Simulation summary

BEEF-vdW predicts that CdSn2Se2Te (space group Fmmm) (remark: doubtful: it includes the strain energy of another functional's geometry) has a formation enthalpy of -0.4 eV/atom. HSE12s gives A15 Nb<sub>3</sub>Sn (space group Pm-3n, #223) (-2% (110) biaxial strain) (remark: doubtful: the cells may differ in a second way, such as a distortion that only some of them made, so their differences needn't come from the stated change) an average DOS within approximately ±0.2 eV of the Fermi level of 0.912 states/eV per atom. DFT-PBEsol gives TiAuGa (space group P-6m2, #187) a K<sub>0</sub> of 147 GPa. DFT-PBEsol gives a sheet of Ge2SeTe (+0.75% biaxial strain in its plane) an average nearest-neighbor distance ⟨d<sub>NN</sub>⟩ of 2.596 angstrom, a thickness t measured between outermost atomic centres of 2.825 angstrom, a minimum first-shell distance around Se of 2.493 angstrom and a longest Se bond length in the first coordination shell of 2.685 angstrom. rev-vdW-DF2 gives Hf<sub>2</sub>PtS<sub>2</sub>Se<sub>4</sub> (space group Cm, #8) (+2% [001] uniaxial strain) an electron band mass of 1.53 m_e. DFT-r2SCAN gives ZrW<sub>2</sub>VC<sub>4</sub> (space group C2/m, #12) an atomic volume of 11 Å^3/atom. PBEsol+DMFT gives Cu<sub>2</sub>CrGeSe<sub>4</sub> (space group I-42m, #121) ((001)-plane biaxial strain: +3%, cell clamped out of plane) a theoretical E<sub>g</sub> of 0.0 eV. DFT-PBEsol gives Nb<sub>2</sub>MoRu (space group P4/mmm, #123) (using the Nb<sub>2</sub>MoCo cell parameters) (remark: doubtful) an average band velocity magnitude at E<sub>F</sub> of 3.675 10⁵ m/s. HISS gives CaTl<sub>2</sub>Bi<sub>2</sub> (space group I4/mmm, #139) an average DOS within approximately ±0.2 eV of the Fermi level of 0.410 states/eV per atom and a relative energy vs. the P63/mmc polymorph of 15.15 meV atom⁻¹. DFT-PBEsol gives cubic perovskite BaNbO<sub>3</sub> (under 3 GPa pressure) a theoretical E<sub>g</sub> of 0.0 eV. DFT-PBEsol gives Sc<sub>5</sub>MnPd<sub>4</sub> (space group P4/mmm, #123) (AFM, alternating (110) planes) a volumetric mass density of 6.910 g/cm3 and an average nearest-neighbor distance ⟨d<sub>NN</sub>⟩ of 2.780 angstrom. r2SCAN+rVV10 predicts that LuFeC<sub>2</sub> (space group P4/nmm, #129) has an atomic volume of 11 Å^3/atom. optB88-vdW gives Ga2STe2 (space group Imm2) (-0.75% biaxial strain in the (100) plane) a directionally averaged hole effective mass (harmonic mean) of 0.353 m_e. r2SCAN+D3(BJ) gives C<sub>6</sub>H<sub>6</sub>Se<sub>6</sub> (space group P2<sub>1</sub>/c, #14) an atomic volume of 15 Å^3/atom. DFT-r2SCAN predicts that Re<sub>5</sub>Ni (space group P4/mmm, #123) (using the Mn<sub>5</sub>Ni cell parameters) has an average DOS within approximately ±0.2 eV of the Fermi level of 0.654 states/eV per atom. SevenNet-0+D3(BJ) (machine-learned potential) predicts that Li2PtBr6 (space group Fm-3m) has a lowest q = 0 optical phonon frequency ν<sub>opt</sub> (minus sign if imaginary) of -222.7 1/cm. SevenNet-l3i5 (machine-learned potential) predicts that Fe4STe3 (space group P4mm) (remark: doubtful: it includes the strain energy of another functional's geometry) has a formation enthalpy of -0.2 eV/atom. SCAN+rVV10 gives BaCa2Zn2Ga2 (space group R-3m) a theoretical E<sub>g</sub> of 0.0 eV. vdW-DF-cx gives ZnLa<sub>2</sub>MnO<sub>6</sub> (space group R-3, #148) a maximum atom-resolved spin moment of 2.566 μ_B. PET-OMAD-S (machine-learned potential) gives MgSbS<sub>2</sub>I (space group C2/m, #12) a modulus of rigidity (Hill average) of 23.19 GPa, a Young's modulus (Voigt–Reuss–Hill average) of 57.79 GPa, a VRH Poisson's ratio of 0.246, a speed of sound (longitudinal, polycrystalline) of 3.866 km s⁻¹, a transverse elastic wave velocity in the polycrystal of 2.245 km s⁻¹ and a Debye temperature derived from elastic moduli of 256.0 K. PET-MAD-S 1.6 (machine-learned potential) predicts that Rh<sub>4</sub>CuAl<sub>3</sub> (space group R-3m, #166) has a formation enthalpy of -0.9 eV/atom. MACE-MPA-0 (machine-learned potential) predicts that Ta<sub>8</sub>Ru<sub>3</sub>Zn (space group P4/mmm, #123) (using the Zr<sub>8</sub>Ru<sub>3</sub>Zn cell parameters) has a modulus of rigidity (Hill average) of 17.56 GPa, a Young's modulus (Voigt–Reuss–Hill average) of 40.09 GPa, an elastic stiffness constant C<sub>11</sub> of 74.19 GPa, an elastic stiffness constant C<sub>12</sub> of 27.63 GPa, an elastic stiffness constant C<sub>13</sub> of 13.30 GPa and an elastic stiffness constant C<sub>33</sub> of 8.48 GPa. TASK predicts that C<sub>7</sub>H<sub>8</sub>Cl<sub>2</sub>O<sub>4</sub> (space group C2, #5) (under 8 GPa pressure) (remark: doubtful) has a directionally averaged hole effective mass (harmonic mean) of 4.893 m_e. rigid-ion Morse (force field) gives MgZn4O5 (space group Immm) a K<sub>0</sub> of 186 GPa. PBEsol+DMFT gives NbAl<sub>8</sub> (space group I4/mmm, #139) a largest local d moment surviving at long times in the paramagnet of 0.213 μ_B, an instantaneous d-shell moment (maximum over sites) of 1.757 μ_B and a mass enhancement m*/m of 1.069. DFT (LDA) predicts that BaAg<sub>2</sub>GeSi (space group I4mm, #107) has an atomic volume of 21 Å^3/atom. AM05 gives ZnGeP<sub>2</sub> (space group Fdd2, #43) an atomic volume of 20 Å^3/atom. In the lab, ZnGeP2 (I-42d) shows a volume of 20.05 Å³/atom (diffraction). MACE-MPA-0 (machine-learned potential) gives Zn2MoO4 (space group C2/c) a K<sub>0</sub> of 58 GPa. PET-OMAD-S (machine-learned potential) gives PbMg<sub>2</sub>Se<sub>2</sub>Te (space group P3m1, #156) a K<sub>0</sub> of 53 GPa. DFT-HSE06 predicts that ordered Cd<sub>0.75</sub>Hg<sub>0.25</sub>Se (space group R3m, #160) has an atomic volume of 29 Å^3/atom. DFT-HSE06 predicts that Pd<sub>2</sub>NiSn<sub>4</sub> (space group R-3m, #166) has a theoretical E<sub>g</sub> of 0.0 eV. DFT (LDA) predicts that Co<sub>2</sub>WSi<sub>2</sub> (space group I4/mmm, #139) has an atomic volume of 12 Å^3/atom.